- Lu3HfV4O12 [P21/m]: r2SCAN meta-GGA shear modulus 83 GPa, Young's modulus 218 GPa
- orthorhombic PoO$_{2}$ (polonium dioxide) [Pbca, no. 61], element: O: r2SCAN meta-GGA energy of a vacancy of O in a face 2.86 eV
- orthorhombic ZrGa$_{2}$Ge(0 1 0) slab [Cmcm, no. 63]: r2SCAN meta-GGA work function 4.6 eV
- ThCoNiGa2 [P4/nmm]: r2SCAN meta-GGA formation energy -0.5 eV/atom
- tetragonal Ba$_{16}$LaCu$_{7}$TaTe$_{7}$O$_{48}$ [P4/mmm, no. 123]: r²SCAN+U volume 14 Å³/atom
- rhombohedral Pd$_{2}$Pt$_{5}$Hg$_{2}$Bi$_{4}$Te$_{2}$ [R$\bar{3}$m, no. 166]: r2SCAN meta-GGA density 13.18 g/cm³, energy above competing phases 80 meV/atom, cohesive energy 3.64 eV/atom, states at Fermi level 0.53 per eV per atom
- trigonal hafnium molybdate [P$\bar{3}$m1, no. 164]: HSE06 hybrid DFT computed least direct gap 4.97 eV, computed band gap with spin-orbit coupling 4.82 eV, density 4.27 g/cm³, energy above competing phases -50 meV/atom
- hexagonal Y$_{6}$Ir$_{17}$ [P$\bar{6}$m2, no. 187]: r2SCAN meta-GGA formation energy -0.7 eV/atom
- monoclinic B$_{5}$C$_{6}$N$_{5}$ [Cm, no. 8]: HSE06 with spin-orbit coupling computed band gap 0.0 eV
- triclinic KNa$_{7}$GdGa$_{5}$Ge$_{6}$O$_{24}$(BH$_{4}$)$_{2}$ [P1, no. 1]: HSE06 hybrid DFT computed least direct gap 5.45 eV
- CsGaS2-mC64 [C2/c]: HSE06 hybrid DFT computed least direct gap 3.76 eV, computed band gap with spin-orbit coupling 3.75 eV
- tetragonal GeTaO$_{4}$F [P4/n, no. 85]: HSE06 hybrid DFT formation energy -2.4 eV/atom
- monoclinic Ba$_{3}$Zr$_{2}$S$_{7}$ [C2/m, no. 12]: r²SCAN+rVV10 volume 27 Å³/atom; vs observed: Ba3Zr2S7 (I4/mmm): volume = 26.55 Å³/atom (295 K, diffraction)
- Ni5Zn3B2 [P4/mbm]: r2SCAN meta-GGA volume 10 Å³/atom
- triclinic NaW$_{3}$S$_{7}$ [P1, no. 1]: r²SCAN+rVV10 shear modulus 16 GPa, Young's modulus 42 GPa
- hexagonal LaPt$_{3}$Be$_{2}$ [P6/mmm, no. 191], neutral platinum-site vacancy (VPt), Pt-rich conditions: DFT (PBEsol) formation energy 3.1 eV